bismuth tantalum selenide BiTaSe4, 2D slab, in-plane uniaxial ε = -1%, ⊥ shortest lattice translation by GGA-PBE -> lattice constant a 3.652 Å, lattice constant b 6.802 Å, mean distance to the nearest neighbour 2.639 Å, height between the outermost atoms 3.479 Å, shortest distance from Ta to its first shell of neighbours 2.508 Å, longest distance from Ta to its first shell of neighbours 2.674 Å
Zr2AlC MAX phase (P63/mmc) by r²SCAN -> lattice constant a 3.319 Å, lattice constant c 14.58 Å, density 5.287 g/cm³, mean distance to the nearest neighbour 2.486 Å, shortest distance from Zr to its first shell of neighbours 2.297 Å, longest distance from Zr to its first shell of neighbours 2.297 Å [observed: a = 3.324, c = 14.571 Å (polycrystal, XRD), density = 5.3 g/cm³ (theoretical density from lattice parameters)]
Zn2GeSiN4 (Pc), uniaxial strain ε = -1% along [001] by GGA-PBE -> lattice constant a 5.152 Å, lattice constant b 5.408 Å, lattice constant c 8.130 Å, density 5.384 g/cm³, mean distance to the nearest neighbour 1.843 Å, shortest distance from N to its first shell of neighbours 1.751 Å
lead tin titanium oxide Pb2SnTiO6 (R3m), (0001) biaxial strain, ε = +1% by GGA-PBE -> lattice constant a 5.800 Å, lattice constant c 14.12 Å, density 8.202 g/cm³, mean distance to the nearest neighbour 2.091 Å, shortest distance from O to its first shell of neighbours 1.921 Å, longest distance from O to its first shell of neighbours 2.160 Å
TiSiO4 (C2), (001) biaxial strain, ε = +1% by GGA-PBEsol -> lattice constant a 5.654 Å, lattice constant b 9.793 Å, lattice constant c 8.992 Å, density 1.867 g/cm³, mean distance to the nearest neighbour 1.670 Å, shortest distance from Ti to its first shell of neighbours 1.800 Å
rubidium chromium oxide Rb4Cr2O5 (Cm) by PBE+U -> lattice constant a 10.40 Å, lattice constant b 6.743 Å, lattice constant c 8.005 Å, β of the conventional cell 106.5 °
rock salt ZrN (Fm-3m) by DFT-LDA -> lattice constant a 4.531 Å, density 7.514 g/cm³, mean distance to the nearest neighbour 2.265 Å [observed: a = 4.619 Å (cubic), density = 7 g/cm³ (ceramic, true specific gravity)]
Ag2CuSn (Pmn21) by GGA-PBEsol -> lattice constant a 4.622 Å, lattice constant b 4.988 Å, lattice constant c 5.823 Å, density 9.846 g/cm³, mean distance to the nearest neighbour 2.809 Å, shortest distance from Sn to its first shell of neighbours 2.810 Å
aluminum tantalum oxide AlTaO4 (I41md), (001) biaxial strain, ε = -1.5% by GGA-PBE -> lattice constant a 6.436 Å, lattice constant c 6.019 Å, density 7.244 g/cm³, mean distance to the nearest neighbour 1.912 Å, shortest distance from O to its first shell of neighbours 1.895 Å, longest distance from O to its first shell of neighbours 2.065 Å [observed: unstrained AlTaO4 (alumotantite, Pbcn): density = 7.47 g/cm³]
Sr2CoSe3O9 (P-1) by PBE+U -> lattice constant a 7.483 Å, lattice constant b 7.778 Å, lattice constant c 8.862 Å [observed: a = 7.326, b = 7.605, c = 8.734 Å (single crystal, single-crystal X-ray diffraction, on the paper's own axes)]
VTiCN (R3m) by r²SCAN -> lattice constant a 2.967 Å, lattice constant c 14.62 Å, density 5.579 g/cm³, mean distance to the nearest neighbour 2.085 Å, shortest distance from V to its first shell of neighbours 2.059 Å, longest distance from V to its first shell of neighbours 2.114 Å
zinc blende AlP by GGA-PBE -> lattice constant a 5.508 Å, density 2.304 g/cm³, mean distance to the nearest neighbour 2.385 Å [observed: a = 5.463 Å (zincblende, 300 K), density = 2.4 g/cm³ (cubic, 300 K)]
magnesium cobalt phosphide MgCo6P4 (P-6m2) by GGA-PBE -> lattice constant a 6.564 Å, lattice constant c 3.356 Å [observed: a = 6.609, c = 3.38 Å (diffraction)]
ordered InP0.25Sb0.75 (Pmm2), uniaxial strain ε = +1.2% along [001] by GGA-PBEsol -> lattice constant a 4.483 Å, lattice constant b 8.988 Å, lattice constant c 6.404 Å, density 5.505 g/cm³, mean distance to the nearest neighbour 2.693 Å, shortest distance from Sb to its first shell of neighbours 2.795 Å
rubidium manganese telluride Rb2MnTe2 (Ibam), (001) biaxial strain, ε = -1.5% by GGA-PBEsol -> lattice constant a 7.437 Å, lattice constant b 14.31 Å, lattice constant c 7.045 Å, density 4.262 g/cm³, mean distance to the nearest neighbour 3.068 Å, shortest distance from Te to its first shell of neighbours 2.714 Å [observed: Rb2MnTe2 (Ibam): a = 7.667, b = 14.571, c = 6.996 Å (diffraction, on the paper's own axes)]
intermetallic Ru3Cu2NiAl6 (Cmmm) by r²SCAN -> lattice constant a 4.278 Å, lattice constant b 12.83 Å, lattice constant c 5.656 Å, density 6.961 g/cm³, mean distance to the nearest neighbour 2.540 Å, shortest distance from Ru to its first shell of neighbours 2.521 Å
ordered Ge0.625Si0.375 (Cm), uniaxial strain ε = +3% along [100] by GGA-PBEsol -> lattice constant a 13.49 Å, lattice constant b 3.941 Å, lattice constant c 6.809 Å, density 4.176 g/cm³, mean distance to the nearest neighbour 2.413 Å, shortest distance from Si to its first shell of neighbours 2.385 Å
alpha-GeTe, (0001) biaxial strain, ε = -1.6% by GGA-PBEsol -> lattice constant a 4.096 Å, lattice constant c 10.64 Å, density 6.450 g/cm³, mean distance to the nearest neighbour 2.807 Å, shortest distance from Ge to its first shell of neighbours 2.807 Å, longest distance from Ge to its first shell of neighbours 3.121 Å [observed: unstrained GeTe (rhombohedral, low-temperature, R3m): density = 6.2 g/cm³ (experimental density); unstrained GeTe (rhombohedrally distorted NaCl type, R3m): a = 4.19, c = 10.6 Å]
Ti2Ni2GeSi3 (Pm), +2% uniaxial strain along [100] by GGA-PBE -> lattice constant a 6.029 Å, lattice constant b 2.879 Å, lattice constant c 6.538 Å, density 5.413 g/cm³, mean distance to the nearest neighbour 2.430 Å, shortest distance from Ni to its first shell of neighbours 2.311 Å
MgGeO3 (R32), (0001) biaxial strain, ε = +1.2% by GGA-PBEsol -> lattice constant a 5.072 Å, lattice constant c 13.27 Å, density 4.882 g/cm³, mean distance to the nearest neighbour 1.943 Å, shortest distance from Mg to its first shell of neighbours 1.994 Å, longest distance from Mg to its first shell of neighbours 2.200 Å [observed: unstrained MgGeO3 (ilmenite, R-3): density = 4.97 g/cm³]
NaZnHBr2 (Pmmm) by GGA-PBEsol -> lattice constant a 3.512 Å, lattice constant b 3.737 Å, lattice constant c 7.394 Å, density 4.263 g/cm³, mean distance to the nearest neighbour 2.401 Å, shortest distance from Na to its first shell of neighbours 3.111 Å
antiperovskite Sc3TlC by GGA-PBEsol -> lattice constant a 4.503 Å, density 6.390 g/cm³, mean distance to the nearest neighbour 2.438 Å [observed: a = 4.51 Å (powder)]
Mn3Co3Pt2 (P4mm), -1% biaxial strain in the (001) plane by GGA-PBE (remark: not the ground state) -> lattice constant a 3.748 Å, lattice constant c 7.540 Å, density 11.47 g/cm³, mean distance to the nearest neighbour 2.571 Å, shortest distance from Mn to its first shell of neighbours 2.603 Å, longest distance from Mn to its first shell of neighbours 2.817 Å
tungsten oxide WO3 (Im-3) by GGA-PBE -> lattice constant a 7.668 Å, density 6.830 g/cm³, mean distance to the nearest neighbour 1.917 Å, shortest distance from O to its first shell of neighbours 1.917 Å, longest distance from O to its first shell of neighbours 1.917 Å [observed: WO3 (P21/c): density = 7.27 g/cm³]